DFT results

formula  space group  case  method  result  expt.
trigonal La$_{2}$PI$_{2}$  P$\bar{3}$m1  -  anisotropic Eliashberg theory in PBEsol  superconducting temperature by anisotropic Eliashberg theory 0.0 K  -
monoclinic PN$_{2}$H  Cc  -  r2SCAN+rVV10  formation energy -0.51 eV per atom  -
Ba2InSbO6  Fm-3m  -  G0W0 from r2SCAN (with r2SCAN's spin-orbit coupling added)  calculated excess of the least direct gap over the band gap by G0W0 with spin-orbit coupling 0.00 eV  -
trigonal Tb$_{2}$ZnGa$_{3}$  P3m1  -  a learned potential, at 300 K with vibrations, on a structure that the potential relaxed and DFT didn't  volume at 300 K with vibrations by a learned potential 20.21 Å³ per atom  -
monoclinic Zn$_{2}$Ga$_{5}$Al  Pm  -  r2SCAN+rVV10  volume 18.3 Å³ per atom  -
ScTiNi2Si2  P21/m  -  DFT-r2SCAN  formation energy -0.85 eV per atom  -
trigonal BaGaO(BO$_{3}$)  P3  -  DFT-r2SCAN  static dielectric constant 9.6  -
cubic Rb$_{2}$AgBiBr$_{6}$  Fm$\bar{3}$m  -  DFT-HSE06  calculated least direct gap 3.21 eV  -
orthorhombic CsPbPSe$_{4}$  Pnma  -  r2SCAN+rVV10  volume 31.1 Å³ per atom  -
monoclinic Ba$_{3}$CaMoO$_{7}$  P2/m  -  DFT-r2SCAN  magnetic moment 0.00 μB per atom  -
hexagonal NbAs  P$\bar{6}$m2  -  DFT-r2SCAN  volume 17.6 Å³ per atom  NbAs (I41md): volume = 17.39 Å³/atom (diffraction)
rhombohedral Ba$_{2}$SrTeO$_{6}$  R$\bar{3}$  -  the Bethe-Salpeter equation (on r2SCAN's bands)  binding energy of the lowest singlet exciton by the Bethe-Salpeter equation 0.997 eV; height of the first bright exciton above the lowest singlet 718 meV; total oscillator strength of the first bright exciton 0.53 per nm³; height of the lowest singlet exciton above the lowest triplet 298.9 meV  -
cubic La$_{3}$Al  Pm$\bar{3}$m  -  r2SCAN, harmonic  lowest optical phonon at Γ (negative if imaginary) by r2SCAN 34 cm⁻¹; highest phonon at Γ without the LO shift by r2SCAN 148 cm⁻¹; lowest phonon among the waves that double the cell (negative if imaginary) by r2SCAN 19 cm⁻¹; most imaginary phonon (negative, or 0 if there is none) by r2SCAN 0 cm⁻¹; top of the phonon spectrum by r2SCAN 186 cm⁻¹; mean phonon frequency by r2SCAN 86 cm⁻¹  -
hexagonal BaSn$_{3}$  P6$_{3}$/mmc  -  r2SCAN+rVV10  magnetic moment 0.00 μB per atom  -
tetragonal Ca$_{3}$Cu$_{2}$N$_{3}$  I4/mmm  -  DFT-PBE  calculated band gap 0.00 eV  -
tetragonal FrUTaO$_{6}$  P4$_{1}$  spin-restricted  DFT-r2SCAN  density 7.70 g/cm³  -
RuPtIn2Sn2  R-3m  -  anisotropic Eliashberg theory in PBEsol  superconducting temperature by anisotropic Eliashberg theory 2.4 K  -
monoclinic Cs$_{2}$PaF$_{7}$  C2/c  -  DFT-HSE06  calculated band gap 6.28 eV  -
tetragonal ScCuH$_{2}$  P4/mmm  -  DFT-r2SCAN  volume 9.3 Å³ per atom  -
tetragonal PbSeO$_{4}$  I4$_{1}$/a  -  DFT-r2SCAN  calculated band gap 3.52 eV  PbSeO4 (P21/c): band gap = 4.3 eV (powder, diffuse reflectance)
alpha-NaVO$_{3}$  C2/c  -  DFT-r2SCAN  electronic permittivity 3.17; lowest optical vibration 61 cm⁻¹; highest vibration at Γ, with the longitudinal shift 1027 cm⁻¹; polar coupling factor 1/ε∞ − 1/ε0 0.165  -
tetragonal Re$_{2}$Al  I4/mmm  -  r2SCAN+rVV10  spin polarisation of the current, negative for the minority spin 0.0 %; root-mean-square Fermi velocity 5.33 10⁵ m/s; lowest plasma frequency of any direction 4.41 eV; resistivity times mean free path 11.9 10⁻¹⁶ Ω m²; resistivity times mean free path, along the best axis 11.3 10⁻¹⁶ Ω m²; resistivity times mean free path, along the worst axis 13.6 10⁻¹⁶ Ω m²  -
GdIrH6  F-43m  -  DFT-r2SCAN  largest atomic moment 6.93 μB; magnetisation 0.99 T; lead of parallel spins over the best other order 1 meV per magnetic atom  -
tetragonal Zr$_{3}$Zn  I4/mmm  -  isotropic Eliashberg theory in r2SCAN  superconducting temperature by isotropic Eliashberg theory 0.2 K  -